{"compound": "tetragonal Zn6CdMgS8", "space_group": "#111", "method": "PBE", "conduction-band effective mass [m₀]": 0.18}
{"compound": "orthorhombic MgCdSSe", "space_group": "#25", "method": "LDA", "theoretical bandgap energy [eV]": 1.42}
{"compound": "orthorhombic Fe3Mo3Ge2", "space_group": "#47", "system": "-3% uniaxial strain along [100]", "method": "PBE", "maximum distance from Mo to its first-shell neighbors [Å]": 2.958, "mean transverse normal strain [%]": 1.286}
{"compound": "Ta2Mo2S7Se", "space_group": "P3m1", "method": "LDA", "average DOS within approximately ±0.4 eV of the Fermi level [states/eV per atom]": 0.329}
{"compound": "orthorhombic ordered GaP0.5As0.5", "space_group": "#26", "system": "+2.4% uniaxial strain along [010]", "method": "PBE", "strain energy E_s [meV atom⁻¹]": 4.389, "σ (uniaxial, tension positive) [GPa]": 2.776}
{"compound": "rhombohedral NaNCO", "space_group": "#160", "system": "+2.4% uniaxial strain along [0001]", "method": "LDA", "strain energy E_s [meV atom⁻¹]": 2.114, "σ (uniaxial, tension positive) [GPa]": 2.220}
{"compound": "rock-salt zirconium nitride", "system": "+3% biaxial strain in the (110) plane", "method": "PBEsol", "remark": "without LO-TO splitting", "top zone-centre optical mode [cm-1]": 486}
{"compound": "cubic palladium disulfide", "method": "PBE+D3(BJ)", "ρ [g/cm³]": 5.568, "average nearest-neighbor distance [Å]": 2.199, "a-axis length [Å]": 5.881, "shortest Pd–X distance (X any atom) [Å]": 2.493, "experimental value": "PdS2 (Pbca): density = 4.75 g/cm³"}
{"compound": "orthorhombic Al4Cu", "space_group": "#68", "system": "at 10 GPa", "method": "r²SCAN", "average DOS within approximately ±0.2 eV of the Fermi level [states/eV per atom]": 0.277}
{"compound": "orthorhombic Ni3Ca2O5", "space_group": "#71", "method": "PBE+U", "highest spin moment of any atom [μB]": 1.750}
{"compound": "trigonal Ge2Sc2Se5", "space_group": "#164", "method": "LDA", "theoretical minimum vertical band gap [eV]": 0.721}
{"compound": "orthorhombic SnPb2GeS6", "space_group": "#38", "method": "PBEsol", "ρ [g/cm³]": 4.827, "average nearest-neighbor distance [Å]": 2.390, "a-axis length [Å]": 7.382, "length of lattice vector b [Å]": 6.972, "unit-cell edge length c [Å]": 10.67, "average distance from the Ge site to its 4 nearest neighbors [Å]": 2.239}
{"compound": "perovskite strontium stannate", "space_group": "#62", "system": "+2% uniaxial strain along [010]", "method": "PBE", "hole effective mass (harmonic mean over directions) [m₀]": 2.132, "strain energy E_s [meV atom⁻¹]": 2.890, "σ (uniaxial, tension positive) [GPa]": 3.411}
{"compound": "half-Heusler SnAuSc", "method": "PBE", "ΔH_f [eV/atom]": -0.77}
{"compound": "tetragonal Al2InP2As", "space_group": "#119", "system": "on the lattice of InGa2P2As", "method": "PBEsol", "VRH shear modulus G [GPa]": 38.79, "Young's modulus (Voigt–Reuss–Hill average) [GPa]": 99.72, "elastic constant C11 [GPa]": 138.3, "elastic constant C12 [GPa]": 34.87, "elastic constant C13 [GPa]": 59.81}
{"compound": "orthorhombic Mo2WNbS8", "space_group": "#25", "method": "PBEsol", "remark": "doubtful: it includes the strain energy of another functional's geometry", "ΔH_f [eV/atom]": -1.03}
{"compound": "zinc-blende gallium nitride", "system": "+0.5% uniaxial strain along [111]", "method": "Stillinger-Weber (force field)", "V/N [Å³/atom]": 11.5, "experimental value": "unstrained GaN (P63mc): volume = 11.52 Å³/atom (diffraction)"}
{"compound": "alpha-LiH2N", "method": "AM05", "conduction-band effective mass [m₀]": 0.56}
{"compound": "cubic gallium antimonide", "space_group": "#205", "method": "r²SCAN", "average DOS within approximately ±0.4 eV of the Fermi level [states/eV per atom]": 0.127}
{"compound": "monoclinic ordered Mg0.5Zn0.5Se", "space_group": "#8", "system": "-2.4% uniaxial strain along [001]", "method": "GLLB-SC", "hole effective mass (harmonic mean over directions) [m₀]": 0.498}
{"compound": "InAlSb2", "space_group": "R3m", "system": "+4.5% shear strain between [1-100] and [0001]", "method": "PBE", "average nearest-neighbor distance [Å]": 2.736, "shortest Al–X distance (X in the first shell) [Å]": 2.693, "maximum distance from Al to its first-shell neighbors [Å]": 2.769}
{"compound": "monoclinic Li2H2OS", "space_group": "#6", "method": "PBEsol", "V/N [Å³/atom]": 10.7}
{"compound": "ZnCdBi4O12", "space_group": "Pm", "system": "+1.6% biaxial strain in the (100) plane", "method": "PET-OMat-S+D3(BJ) (machine-learned potential)", "V/N [Å³/atom]": 14.4}
{"compound": "trigonal InZr2S3", "space_group": "#164", "system": "on the lattice of Zr2InSe3", "method": "PBE", "average nearest-neighbor distance [Å]": 2.812, "average distance from the S site to its first coordination shell [Å]": 2.642}
{"compound": "graphite (carbon)", "space_group": "#194", "system": "+3.38% shear strain between [1-100] and [11-20]", "method": "rVV10", "average nearest-neighbor distance [Å]": 1.411, "shortest C–X distance (X in the first shell) [Å]": 1.411, "maximum distance from C to its first-shell neighbors [Å]": 1.442}
{"compound": "orthorhombic RuPbSe4", "space_group": "#65", "method": "LDA", "average DOS within approximately ±0.4 eV of the Fermi level [states/eV per atom]": 1.221, "highest spin moment of any atom [μB]": 0.000}
{"compound": "orthorhombic Ga5Co2CrLa2", "space_group": "#72", "method": "PBE", "ΔH_f [eV/atom]": -0.40}
{"compound": "monoclinic Pd3IrSi4", "space_group": "#6", "method": "LDA", "ΔH_f [eV/atom]": -0.67}
{"compound": "cubic dititanium carbide", "system": "-3% biaxial strain in the (001) plane", "method": "PBE", "ρ [g/cm³]": 4.576, "average nearest-neighbor distance [Å]": 2.081, "shortest Ti–X distance (X in the first shell) [Å]": 2.081, "maximum distance from Ti to its first-shell neighbors [Å]": 2.127, "lattice strain perpendicular to the (001) planes [%]": 3.233}
{"compound": "tetragonal TaBiPb2O6", "space_group": "#123", "method": "PBEsol", "ΔH_f [eV/atom]": -1.58}
{"compound": "monoclinic MnSe2O6", "space_group": "#14", "system": "+1.5% uniaxial strain along [001]", "method": "WC", "net spin moment [Bohr magnetons per atom]": 0.33}
{"compound": "tetragonal strontium tungstate", "system": "at 2 GPa", "method": "PBE", "remark": "without LO-TO splitting", "top zone-centre optical mode [cm-1]": 906, "experimental value": "SrWO4 (I41/a) at ambient pressure: highest zone-centre phonon = 921 cm⁻¹ (room-temperature Raman scattering)"}